Q: What does r²SCAN give for GdTi3Ni3Sn4 [R3m]?
A: The formation energy per atom is -0.55 eV/atom.

Experimentally, NiAg2O2 (C2/m) has a band gap of 0 eV (a metal, no gap).
Task: estimate the HSE result for NiAg2O2 [C2/m].
Answer: theoretical bandgap 0.00 eV

Q: What does PBEsol+DMFT at 600 K with U = 8.1 eV, paramagnetic give for Ba2Co2As2Cl [I4/mmm] (u: 8.1, double counting: following, kelvin: 600)?
A: The PM-state E_gap (DMFT) is 0.0 eV, the m*/m_DFT from DMFT is 1.6, the electronic specific heat coefficient γ per formula unit from dynamical mean-field theory is 30.9 mJ/(mol K²), the maximum persistent local magnetic moment along one axis in the paramagnetic state (DMFT) is 0.4 μB and the largest equal-time local moment along one axis in DMFT is 1.43 μB.

Task: estimate the r²SCAN result for ReMoB [Fmmm].
Answer: shear modulus μ 173 GPa and elastic modulus 447 GPa